defect chalcopyrite cadmium thioaluminate in I$\bar{4}$, #82, biaxially strained by +2.4% in the (110) plane; GGA-PBEsol; theoretical band gap: 2.62 eV; vs lab value: unstrained CdAl2S4 (I-4): band gap 3.94 eV (single crystal, 85 K, transmittance and reflectance)
Sn$_{2}$SiGeO$_{8}$ in Immm, #71; GGA-PBE; hole mass (harmonic mean over directions): 1.384 m_e
LaB$_{2}$O$_{4}$Cl in P$\bar{1}$, #2, at 12 gigapascals; GGA-PBEsol; theoretical band gap: 4.99 eV
LiGeSi in R3m, #160; GGA-PBEsol; formation energy: -0.07 eV per atom
TaMoS$_{3}$Te in P3m1, #156; r²SCAN+rVV10; formation energy: -0.85 eV per atom
SnTiSSe$_{3}$, ultrathin sheet; GGA-PBEsol; theoretical band gap: 0.00 eV
Pb$_{3}$C$_{2}$Ge in P3m1, #156; r2SCAN meta-GGA; volume: 23.0 Å³ per atom
NbRu$_{3}$O$_{8}$ (niobium ruthenium oxide) in Cmmm, #65; MACE-MPA-0 (machine-learned potential) (remark: without LO-TO splitting); highest zone-center phonon: 643 cm⁻¹